- Mn3GeC (space group I4/mcm): GGA-PBE total magnetic moment per atom 1.04 μ_B/atom
- BAs (boron monoarsenide) (space group P63/mmc), uniaxial [11-20] strain of +4.5%: r²SCAN+rVV10 atomic volume 19.0 A^3/atom [measured: unstrained BAs (F-43m): volume 13.63 Å³/atom (diffraction)]